{"compound": "trigonal ScB5N6", "space_group": "P3m1", "method": "GFN1-xTB (tight binding)", "volume [Å³ per atom]": 10}
{"compound": "rhombohedral MgHgSe2", "space_group": "R3m", "method": "DFT-r2SCAN", "remark": "doubtful: it includes the strain energy of another functional's geometry", "formation energy [eV per atom]": -0.8}
{"compound": "MoGeSi", "space_group": "I4mm", "method": "vdW-DF-cx", "density of states at the Fermi level [states/eV per atom]": 0.116}
{"compound": "monoclinic InAlS3", "space_group": "Cm", "method": "CHGNet 0.3.0+D3(BJ) (machine-learned potential)", "volume [Å³ per atom]": 20}
{"compound": "rhombohedral ScAlN2", "space_group": "R-3m", "method": "rev-vdW-DF2", "remark": "without LO-TO splitting", "highest zone-center phonon [cm⁻¹]": 680}
{"compound": "monoclinic Pb5S2Se3", "space_group": "C2/m", "method": "DFT-PBEsol", "theoretical band gap [eV]": 0.2}
{"compound": "hexagonal close-packed strontium", "observed": "Sr (Fm-3m): transverse speed of sound = 1520 m/s; Sr (fcc, Fm-3m): Debye temperature = 148 K", "method": "rev-vdW-DF2", "transverse speed of sound in a polycrystal [km/s]": 1.586, "elastic Debye temperature [K]": 137.7}
{"compound": "trigonal CdZn5Se6", "space_group": "P3m1", "method": "DFT (LDA)", "remark": "doubtful: it includes the strain energy of another functional's geometry", "formation energy [eV per atom]": -0.6}
{"compound": "tetragonal MgHgI4", "space_group": "P-4m2", "method": "optB88-vdW", "volume [Å³ per atom]": 41}
{"compound": "L12 scandium trialuminide", "method": "DFT-PBE", "remark": "without LO-TO splitting", "highest zone-center phonon [cm⁻¹]": 329}
{"compound": "rhombohedral ScInN2", "space_group": "R-3m", "system": "biaxial ε_∥ = -0.75%, (0001) plane", "method": "DFT-PBEsol", "lowest optical phonon at the zone centre (negative if imaginary) [cm⁻¹]": 135.9}
{"compound": "trigonal W4SSe7", "space_group": "P3m1", "system": "+2.4% biaxial strain in (0001), no Poisson relaxation", "method": "DFT-PBE", "electron effective mass [electron masses]": 0.45}
{"compound": "monoclinic SnGe4SiN8", "space_group": "C2/m", "system": "biaxial ε_∥ = +2.4%, (010) plane", "method": "HSE06@PBE", "theoretical smallest direct gap [eV]": 1.745}
{"compound": "orthorhombic Pb2SnS2Se", "space_group": "Imm2", "method": "DFT-r2SCAN", "remark": "doubtful: the gap is so narrow that the bands may be inverted", "hole mass (harmonic mean over directions) [m_e]": 0.087}
{"compound": "trigonal GeSi3", "space_group": "P3m1", "observed": "Si0.75Ge0.25 (diamond-type random alloy, Fd-3m): highest zone-centre phonon = 502 cm⁻¹ (film, 300 K, Raman scattering)", "method": "PW91", "remark": "without LO-TO splitting", "highest zone-center phonon [cm⁻¹]": 479}
{"compound": "orthorhombic Hf4TiSi5", "space_group": "Immm", "method": "LAK", "remark": "doubtful: it includes the strain energy of another functional's geometry", "formation energy [eV per atom]": -0.5}
{"compound": "monoclinic TiNbMoSi6", "space_group": "P2", "system": "+2.25% biaxial strain in (001), no Poisson relaxation", "method": "DFT-PBEsol", "density of states within about 0.2 eV of the Fermi level [states/eV per atom]": 0.345, "energy relative to the unstrained cell [meV/atom]": 19.83, "mean in-plane stress, positive in tension [GPa]": 9.941}
{"compound": "rhombohedral CrWCN", "space_group": "R3m", "method": "AM05", "remark": "doubtful: it includes the strain energy of another functional's geometry", "formation energy [eV per atom]": -0.2}
{"compound": "hexagonal HfZrN2", "space_group": "P-6m2", "system": "+3.6% strain along the [0001] axis, no transverse cell relaxation", "method": "DFT-r2SCAN", "density of states within about 0.2 eV of the Fermi level [states/eV per atom]": 0.309}
{"compound": "hexagonal Co2PI", "space_group": "P-6m2", "method": "PET-OMat-S (machine-learned potential)", "elastic constant C44 [GPa]": 5.86, "Poisson's ratio (Hill average)": 0.400}
{"compound": "orthorhombic Ag3In3Sn2", "space_group": "Pmm2", "system": "pressurized to 4 GPa", "method": "DFT-PBEsol", "density of states within about 0.2 eV of the Fermi level [states/eV per atom]": 0.361}
{"compound": "monoclinic K2S2O4ClF", "space_group": "Pm", "method": "DFT-PBEsol", "shortest distance from Cl to its first shell of neighbours [Å]": 2.564, "longest distance from Cl to its first shell of neighbours [Å]": 2.593}
{"compound": "trigonal TiSi3O8", "space_group": "P3", "method": "DFT-PBE", "lattice constant a [Å]": 5.275, "lattice constant c [Å]": 8.953, "density [g/cm³]": 2.002, "mean distance to the nearest neighbour [Å]": 1.640}
{"compound": "hexagonal diamond tin", "space_group": "P6_3/mmc", "system": "initial space group P63/mmc", "observed": "Sn (I41/amd): volume = 27.05 Å³/atom (diffraction)", "method": "TPSS", "volume [Å³ per atom]": 36}